First-principles data

With MS2, we obtain for zinc-blende GaAs [F-43m] (-3% uniaxial strain along [001]) a V/N of 23 Å³ per atom. In the lab, unstrained GaAs (F-43m) shows a volume of 22.59 Å³/atom (diffraction).